DFT-r2SCAN run on MgV2S4 (Fd-3m) finished: density = 3.162 g/cm³, mean distance to the nearest neighbour = 2.419 Å, lattice constant a = 10.22 Å, mean distance from the S site to its 4 nearest neighbours = 2.439 Å
rev-vdW-DF2 run on In2S2Te (R3m), -2.25% uniaxial strain along [0001] finished: density of states within about 0.2 eV of the Fermi level = 0.279 states/eV per atom, energy relative to the unstrained cell = 1.446 meV/atom, uniaxial stress, positive in tension = -0.740 GPa
HSE06+D3 run on C7H5FO2 (P21) finished: mean distance from the F site to its first shell of neighbours = 1.365 Å
DFT-HSE06 run on AuAlSTe (I212121) finished: calculated band gap = 1.1 eV
DFT-PBEsol run on Sr2ZrTaO6 (Fm-3m), ε_[110] = -1%, uniaxial finished: density of states within about 0.2 eV of the Fermi level = 0.190 states/eV per atom, energy relative to the unstrained cell = 0.749 meV/atom, uniaxial stress, positive in tension = -1.757 GPa
SevenNet-0 (machine-learned potential) run on ScHfPd4Si2 (Amm2) finished: energy of formation = -0.9 eV per atom
DFT-HSE06 run on Ba6MgPbO2 (Fm-3m) finished: volume = 34 Å³ per atom
mBEEF run on GdTe2 (P4/nmm) finished: net moment = 2.3 μB per atom
OFR2 run on FeCl2F6 (R-3) finished: spin polarisation near the Fermi level = 98.95 %, largest spin moment on one atom = 2.262 μB
PBE0-1/3 run on ZnTe (R3m) finished: bulk modulus = 50 GPa [lab value: ZnTe (cubic ZnS type, F-43m): bulk modulus 51 GPa (mean cation polyhedral modulus, equals crystal's by symmetry)]
optB88-vdW run on In2Ga3Al2P7 (R3m), ε_[1-100] = +0.75%, uniaxial finished: calculated band gap = 1.1 eV
PET-OMat-S (machine-learned potential) run on rutile NiF2 (P42/mnm) finished: volume = 12 Å³ per atom [lab value: volume 11.12 Å³/atom (diffraction)]
SevenNet-0 (machine-learned potential) run on Al2ZrTaN4 (P2/m) finished: volume = 10 Å³ per atom
SevenNet-l3i5 (machine-learned potential) run on GdCuAl4Ge2 (R-3m) finished: shear modulus (Hill average) = 23.94 GPa, Young's modulus (Hill average) = 65.62 GPa, elastic constant C11 = 122.0 GPa, elastic constant C12 = 66.51 GPa, elastic constant C13 = 66.26 GPa, elastic constant C33 = 116.1 GPa
DFT-PBEsol run on Y3Ni2Ag3 (P-62m), (0001) biaxial strain, ε = -1% finished: volume = 19 Å³ per atom
DFT-r2SCAN run on MgCd3Se4 (R3m) finished: hole mass (harmonic mean over directions) = 0.320 m_e
MACE-MPA-0 (machine-learned potential) run on KAu3S2 (R-3m) finished: shear modulus (Hill average) = 11.77 GPa, Young's modulus (Hill average) = 32.60 GPa, elastic constant C11 = 61.85 GPa, elastic constant C12 = 35.88 GPa, elastic constant C13 = 37.61 GPa, elastic constant C33 = 80.65 GPa
DFT-r2SCAN run on Cu2ZnGeTe4 (Aem2) finished: energy of formation = -0.2 eV per atom
BLYP run on monoclinic BaBiO3 (C2/m) finished: density of states within about 0.2 eV of the Fermi level = 0.144 states/eV per atom
DFT-HSE06 run on BaBiSe2F (P4/nmm) finished: calculated band gap = 1.1 eV
rVV10 run on C8H32N4O16P4 (I-4), pressure: 4 GPa (remark: doubtful) finished: hole mass (harmonic mean over directions) = 5.832 m_e
PET-OMat-S+D3(BJ) (machine-learned potential) run on K2LiScBr6 (P4/mbm) finished: highest zone-centre vibration of the computed cell = 295.2 cm⁻¹, energy relative to the I4/m order = 50.20 meV/atom
DFT-PBEsol run on Ag3Ru4 (R-3m), -1% biaxial strain in the (0001) plane finished: volume = 15 Å³ per atom
G0W0+BSE run on Cs2LiNF6 (Fm-3m) finished: binding energy of the lowest direct exciton = 2.426 eV, energy of the lowest bright exciton = 3.564 eV, refractive index at 589 nm with excitons = 1.796